Computed values

Calculations on VMg3K4F12 (Im-3m) with r2SCAN+U yield a magnetic moment of 0.15 μB per atom.

With r²SCAN, we obtain for CoFe2Ge (P4/mmm) a magnetic moment of 1.81 μB per atom. In the lab, CoFe2Ge (F-43m) shows a saturation moment per atom of 1.35 μB (polycrystal, 5 K, SQUID magnetometry at 5 T).

With r2SCAN+rVV10, we obtain for C24H24FeN6O2S2 (P-1) a magnetic moment of 0.07 μB per atom.

Calculations on UNiNaS4 (P2_1/m) with r²SCAN yield a magnetic moment of 0.00 μB per atom.

Calculations on C13H13BrCuN2O2 (P-1) with r2SCAN+rVV10 yield a magnetic moment of 0.00 μB per atom.

Calculations on C8H8CuN6O4 (P2_1/c) with r2SCAN+rVV10 yield a magnetic moment of 0.04 μB per atom.

Calculations on RhCu3F8 (P1) with r2SCAN+U yield a magnetic moment of 0.17 μB per atom.

Calculations on MnSbS2 (P2/c) with r²SCAN yield a magnetic moment of 0.00 μB per atom.

With r2SCAN+U, we obtain for NiAg4TeO6 (P-1) a magnetic moment of 0.17 μB per atom.

Calculations on Bi2GdO4Br (P4/mmm) with r²SCAN yield a magnetic moment of 0.00 μB per atom.

Calculations on ZnGdKSe3 (Cmcm) with r2SCAN+rVV10 yield a magnetic moment of 0.00 μB per atom.

Calculations on WTa6Ti2 (P-3m1) with r²SCAN yield a magnetic moment of 0.00 μB per atom.